DFT results

Task: estimate the HSE06 result for Sr2MgPt2Sn3 (No. 8) (remark: doubtful: it includes the strain energy of another functional's geometry).
Answer: formation energy -0.8 eV atom⁻¹

Q: What does r²SCAN+rVV10 give for a Br-on-Cl substitution (Br_{Cl}) (next to 1 Mn) in Fr2MnCl4 (No. 139) (1 in 16)?
A: The M_tot per cell is 0.000 μB and the highest spin magnetic moment among all atomic sites is 4.549 μB.

Task: estimate the vdW-DF-C09 result for an As-on-Se substitution (As_{Se}) (site 5 of 5) in Hf4ZrS5Se5 (No. 8) (1 in 10) (remark: doubtful: it includes the strain energy of another functional's geometry).
Answer: substitutional energy 2.1 eV

Q: What does optB88-vdW give for a neutral missing Cu atom (v_{Cu}) in AuCuNi3Sn2 (No. 1) (35-atom cell, from the pure elements) (remark: doubtful: it includes the strain energy of another functional's geometry)?
A: The defect formation energy is 0.7 eV.

Task: estimate the HSE06 result for the (100) surface of GdZnAsO (P4/nmm) (5.9 Å film).
Answer: net magnetization 1.8 μB per atom

Task: estimate the HISS result for a (010) film of CaPb2Te3 (about 10 Å thick, with Sr for the outermost Ca).
Answer: calculated E_g^dir 1.982 eV

Q: What does HSEsol give for AlGaO3 (No. 169)?
A: The calculated electronic band gap is 5.2 eV.
Measurements on AlGaO3 (alloy, R-3c) find a band gap of 6.45 eV (film, XPS energy-loss onset).

Task: estimate the r2SCAN result for Pd4As(001) (No. 114) (8.5 Å film).
Answer: density of states within about 0.2 eV of the Fermi energy 0.607 states/eV per atom